## zinc-blende HfC (F-43m)
revPBE results
calculated smallest direct gap: 0.287 eV

## BP (Fm-3m)
rSCAN results
density of states within about 0.2 eV of the Fermi level: 0.351 states/eV per atom
mean Fermi velocity: 11.59 10⁵ m/s

## SrAu2Se4 (I41/a)
SevenNet-0 (machine-learned potential) results
volume: 27.4 Å³ per atom

## BiAsSeTe2 (R3m)
PET-OMat-S+D3(BJ) (machine-learned potential) results
lowest optical phonon at the zone centre (negative if imaginary): 44.24 cm⁻¹

## Li5PS4Cl2 (Amm2), (001) in-plane biaxial strain of -0.5%
DFT-PBEsol results
hole mass (harmonic mean over directions): 1.312 m_e
energy relative to the unstrained cell: 0.227 meV/atom
mean in-plane stress, positive in tension: -0.343 GPa

## CoMoB (Pnma), (010) in-plane biaxial strain of +1%
DFT-PBE results
volume: 10.3 Å³ per atom
observed: unstrained CoMoB (Pnma): volume 10.39 Å³/atom (diffraction)

## CaK2C2O6 (R-3m), (10-10) in-plane biaxial strain of -3%
DFT (LDA) results
calculated smallest direct gap: 4.326 eV

## Al8WTi3 (Amm2)
DFT (LDA) results
density of states within about 0.4 eV of the Fermi level: 0.532 states/eV per atom